Computed values

| formula | symmetry | experiment | method | heat of formation [eV/atom] |
|---|---|---|---|---|
| DyAuTl₂ | #139 | - | r²SCAN | -0.5 |
| wurtzite-stannite Cu₂HgSiS₄ | - | - | r2SCAN+rVV10 | -0.5 |
| NaInS₂ | #122 | - | r2SCAN+rVV10 | -1.1 |
| MgCdZn2Se4 | I-4 | - | r2SCAN+rVV10 | -0.9 |
| LaTaSi3 | P63/mmc | - | r²SCAN | -0.6 |
| wurtzite-stannite Cu2HgGeS4 | Pmn21 | - | HSE06 | -0.4 |
| CuGe₂As₃ | #9 | - | vdW-DF-cx | 0.0 |
| LuBi3O6 | R-3 | - | r²SCAN | -1.9 |
| La₂Rh₄Zn₃ | #166 | - | r²SCAN | -0.5 |
| half-Heusler FeNiSb | - | - | r²SCAN | -0.1 |
| Al2SiO4F2 | Pnma | formation enthalpy -3084 kJ/mol, or -3.552 eV/atom (topaz, powder, 298.15 K, oxide-melt solution calorimetry with ancillary data) | HSE06 | -3.3 |
| Pt₃Te₂ | #155 | - | r²SCAN | -0.3 |
| DyPdZn | #189 | - | r²SCAN | -0.8 |
| Be₂Ge₂AsP₃ | #5 | - | r²SCAN | -0.3 |
| Al₂GeS | #33 | - | r²SCAN | -0.5 |
| TaNb₂B₂ | #127 | - | r²SCAN | -0.7 |